First-principles data

tetragonal Rb$_{2}$Eu$_{2}$Po$_{2}$O in I4/mmm, no. 139
functional: r2SCAN+rVV10
theoretical band gap: 0.00 eV

HfIBr2 in C2/m
functional: HSEsol
volume: 32.9 Å³ per atom

tetragonal Co$_{2}$VO$_{4}$ in P4$_{1}$, no. 76
functional: r2SCAN+U
density: 5.23 g/cm³
energy above competing phases: -13 meV/atom

monoclinic Rb$_{2}$AsS$_{3}$ in C2/m, no. 12
functional: hybrid DFT (HSE06)
theoretical least direct gap: 3.01 eV

monoclinic RbBaGaBi$_{2}$ in C2/m, no. 12
functional: DFT (r2SCAN)
volume: 40.0 Å³ per atom

cubic K$_{3}$SbS$_{4}$ in I$\bar{4}$3m, no. 217
functional: DFT-PBE
volume: 30.4 Å³ per atom
observed: K3SbS4 (Cmc21): volume = 29.12 Å³/atom (diffraction)

orthorhombic Li$_{2}$CoO$_{3}$ in Fddd, no. 70
functional: hybrid DFT (HSE06)
volume: 7.8 Å³ per atom

rhombohedral HfTaN$_{2}$ in R$\bar{3}$m, no. 166
functional: DFT (r2SCAN)
magnetic moment: 0.00 μB per atom

RuI3 in Pmmn
functional: hybrid DFT (HSE06)
theoretical band gap: 1.03 eV

NiNbO4 in I41md
functional: DFT (r2SCAN)
largest atomic moment: 0.94 μB
magnetisation: 0.18 T
lead of parallel spins over the best other order: 45.9 meV per magnetic atom

monoclinic SbSe$_{2}$Br$_{7}$ in P2$_{1}$/m, no. 11
functional: r2SCAN+D4
magnetic moment: 0.00 μB per atom

cubic Pa$_{4}$Sb$_{3}$ in I$\bar{4}$3d, no. 220
functional: DFT (r2SCAN)
formation energy: -0.49 eV per atom

tetragonal Eu$_{3}$Ta$_{2}$O$_{3}$N$_{4}$ in I4/mmm, no. 139
functional: DFT-PBE
bulk modulus: 164 GPa

tetragonal PdCr$_{2}$O$_{6}$ in P4$_{2}$/mnm, no. 136
functional: DFT-PBE
volume: 10.0 Å³ per atom

trigonal Ag$_{2}$PS$_{3}$ in P$\bar{3}$1m, no. 162
functional: r2SCANh
formation energy: -0.26 eV per atom

tetragonal Cs$_{2}$Pt$_{2}$B in I4/mmm, no. 139
functional: r2SCAN, from the Fermi surface
mean plasma frequency: 2.59 eV